CaAl2Se4 [I-4]
functional: PET-OMat-S (machine-learned potential)
remark: without LO-TO splitting
highest optical phonon frequency at Γ: 374 cm^-1

HfPtS4 [P-3m1], +1% biaxial strain in the (0001) plane
functional: SevenNet-0+D3(BJ) (machine-learned potential)
remark: without LO-TO splitting
highest optical phonon frequency at Γ: 341 cm^-1

hexagonal Al [P6/mmm]
functional: LDA
remark: without LO-TO splitting
highest optical phonon frequency at Γ: 322 cm^-1

hexagonal GaPt$_{2}$Zn$_{4}$Si [P-6m2]
functional: PET-OMAD-S (machine-learned potential)
remark: without LO-TO splitting
highest optical phonon frequency at Γ: 314 cm^-1

Cd5STe4 [R3m], +1.6% uniaxial strain along [1-100], other dimensions held
functional: Stillinger-Weber (force field)
remark: without LO-TO splitting
highest optical phonon frequency at Γ: 326 cm^-1

cubic PdCaF$_{6}$ [Fm-3m], +2% (111) biaxial strain
functional: PBEsol
remark: without LO-TO splitting
highest optical phonon frequency at Γ: 616 cm^-1

hexagonal AuPtCa$_{2}$P$_{2}$ [P-6m2]
functional: r2SCAN
remark: without LO-TO splitting
highest optical phonon frequency at Γ: 306 cm^-1

tetragonal GaScCu$_{2}$Se$_{4}$ [I-42m]
functional: PBEsol
remark: without LO-TO splitting
highest optical phonon frequency at Γ: 271 cm^-1

monoclinic Ga$_{3}$P$_{2}$Sb [Cm], at the lattice parameters of Ga$_{3}$As$_{2}$Sb
functional: CHGNet 0.3.0 (machine-learned potential)
remark: without LO-TO splitting
highest optical phonon frequency at Γ: 260 cm^-1
measured: Ga3P2Sb (alloy, F-43m): highest zone-centre phonon 335 cm⁻¹ (film, Raman scattering)

rock salt HfN, applied [001]–[110] shear of +1.8%
functional: vdW-DF3-opt2
remark: without LO-TO splitting
highest optical phonon frequency at Γ: 495 cm^-1

orthorhombic Pt$_{3}$HfSc$_{2}$ [Immm]
functional: HISS
remark: without LO-TO splitting
highest optical phonon frequency at Γ: 229 cm^-1